Calculated properties

Mo₅Sn [Cmmm]; r2SCAN; formation energy: 0.2 eV/atom
Zr₂CuAsP [P3m1], P = 10 GPa; r2SCAN; lattice constant a: 3.809 Å; lattice constant c: 12.88 Å; density: 7.219 g/cm³; mean distance to the nearest neighbour: 2.445 Å; shortest distance from Cu to its first shell of neighbours: 2.200 Å; longest distance from Cu to its first shell of neighbours: 2.201 Å
KGaTe₂ [I-42d]; r2SCAN; volume: 36 Å³/atom
calcium fluoride (CaF₂) [Pnma]; r2SCAN; elastic Debye temperature: 464.5 K [experiment: CaF2 (Fm-3m): Debye temperature 474 K (representative value)]
Fr3Rb2AgSbP [R3m]; r2SCAN; electron effective mass: 0.17 m_e
Cd3S2Te [P63mc]; SevenNet-0 (machine-learned potential); volume: 29 Å³/atom
CsRb3P2F10 [Pmm2]; HSE06; formation energy: -2.6 eV/atom
Sc2Rh4ZnAl [R-3m]; PBEsol; bulk modulus: 177 GPa
LaOs₂Cd₂C [P4/mmm]; LDA; bulk modulus: 176 GPa
ditungsten boride (W₂B) [I4/mcm], -0.75% strain applied along the [001] axis; MACE-MPA-0 (machine-learned potential); volume: 12 Å³/atom [experiment: unstrained W2B (I4/mcm): volume 12.26 Å³/atom (diffraction)]
TcPt3O6 [Cmmm], +3% biaxial strain in the (010) plane; r2SCAN; density of states within about 0.2 eV of the Fermi level: 0.287 states/eV per atom; energy relative to the unstrained cell: 24.96 meV/atom; mean in-plane stress, positive in tension: 11.70 GPa
MnCo₇ [Fm-3m], biaxially strained by +1% in the (001) plane; SevenNet-l3i5 (machine-learned potential); volume: 10 Å³/atom